r2SCAN+rVV10 run on Rb2PtSn3 [No. 189] finished: formation energy = -0.32 eV per atom
r²SCAN run on RhTe [No. 194] finished: atomic volume = 20.0 Å³ per atom; vs measured: volume = 19.51 Å³/atom (diffraction)
r²SCAN run on BaGe [No. 63] finished: average surface energy γ_avg of the Wulff particle = 0.40 J m-2, fraction of the Wulff shape covered by the predominant {hkl} family = 51 %, flatness of the equilibrium crystal shape = 1.42, elongation of the equilibrium crystal habit = 1.29, sphericity of the Wulff shape = 0.84, E_f of a 5 nm nanoparticle = -0.600 eV per atom
r²SCAN run on BaS [No. 221] finished: B0 = 50 GPa; vs measured: bulk modulus = 21.4 GPa (8-coordinate, high-pressure phase)
r2SCAN+rVV10 run on PdSi4Se8 [No. 81] finished: density = 4.54 g/cc, E_coh = 3.87 eV per atom
r2SCAN+rVV10 run on NiSnF8 [No. 2], (100) facet finished: semilocal IP = 10.70 eV, electron affinity χ from a semilocal functional = 9.17 eV
r²SCAN run on Ni3Rh2CdGa4Pb [P4/nmm] finished: magnetic moment per atom = 0.00 μB/atom
r²SCAN run on Be5TiN4 [No. 57] finished: magnetic moment per atom = 0.00 μB/atom
r²SCAN run on Ca2WTeO8 [No. 82] finished: B0 = 86 GPa
r²SCAN run on Gd6Y6Al16Si3O48 [R3] (remark: the magnetic order is undecided) finished: max. atomic moment = 6.87 Bohr magnetons, magnetization = 0.00 T, ferromagnetic stabilization energy relative to the lowest competing magnetic order = 0.0 meV per magnetic atom
HSE06+D3 run on WMoSe4 [Pmma] finished: formation energy = -0.69 eV per atom
r²SCAN run on Ti2B2O7 [No. 15] finished: formation energy = -2.89 eV per atom
r²SCAN run on Ni2Ir3Zn3 [No. 123] finished: B0 = 219 GPa
r2SCAN+rVV10 run on PbHg10TcSe4S8 [P1] finished: max. atomic moment = 2.97 Bohr magnetons, magnetization = 0.00 T, ferromagnetic stabilization energy relative to the lowest competing magnetic order = -21 meV per magnetic atom
HSE run on ZrSiO4 [I41/amd] finished: atomic volume = 10.9 Å³ per atom; vs measured: volume = 10.90 Å³/atom (diffraction)
r2SCAN+rVV10 run on Ac5Sb4F3 [No. 2] finished: calculated lowest direct bandgap = 0.41 eV
r2SCANh run on Ca7Ga16TeSe16S16 [P2] finished: magnetic moment per atom = 0.00 μB/atom
r²SCAN run on NbWB [No. 63], (061) facet finished: workfunction = 4.61 eV
r²SCAN run on CaCdW2O8 [I-4], (001) surface finished: specific surface energy = 0.57 J m-2
r²SCAN run on MgScZr3N5 [No. 65] finished: atomic volume = 11.7 Å³ per atom
r2SCAN0 run on Sr16ThHf15O48 [No. 2] finished: density = 7.70 g/cc, energy relative to the most stable decomposition products = 16 meV atom⁻¹
r²SCAN run on Sc2ZrGe3 [No. 63], (001) facet finished: workfunction = 3.49 eV
r²SCAN run on Nd2GeO5 [No. 14] finished: atomic volume = 14.5 Å³ per atom
r²SCAN run on Mg2RhBeB5 [No. 55] finished: magnetic moment per atom = 0.00 μB/atom
GGA-PBEsol run on TaPt5Zn [No. 123] finished: modulus of rigidity = 103 GPa, Young's modulus = 268 GPa
BEEF-vdW, on RPBE's structures run on Pd2ZnAl [I4/mmm], (100) surface, slab: large finished: H adsorption energy (BEEF-vdW) = 0.08 eV, BEEF-vdW adsorption energy of CO = -0.57 eV, BEEF-vdW adsorption energy difference E_ads(H) − E_ads(CO) = 0.66 eV
r²SCAN run on Rb2GeBr4 [No. 2] finished: formation energy = -1.38 eV per atom
r2SCAN+rVV10 run on Na8HgTe4 [No. 123] finished: density = 3.78 g/cc, energy relative to the most stable decomposition products = 27 meV atom⁻¹, E_coh = 2.52 eV per atom
r²SCAN run on NbMnCo2 [P4/mmm] finished: max. atomic moment = 3.53 Bohr magnetons, magnetization = 1.32 T, magnitude of the spin polarization at the Fermi level = 67 %, ferromagnetic stabilization energy relative to the lowest competing magnetic order = 5 meV per magnetic atom
r2SCAN+rVV10 run on CdIn2SnAs4 [No. 121] finished: density = 5.63 g/cc, energy relative to the most stable decomposition products = 1 meV atom⁻¹, E_coh = 3.06 eV per atom
the study of adsorption in BEEF-vdW (on RPBE's structures) run on cubic Pt3Al, (111) facet finished: σ_BEEF-vdW(ΔE_ads(H)) = 0.09 eV, BEEF-vdW ensemble standard deviation of the OH adsorption energy = 0.28 eV, BEEF-vdW ensemble spread of the difference between the H* and OH* binding energies = 0.33 eV
r²SCAN run on Cs2PbW2MoO12 [C2] finished: B0 = 83 GPa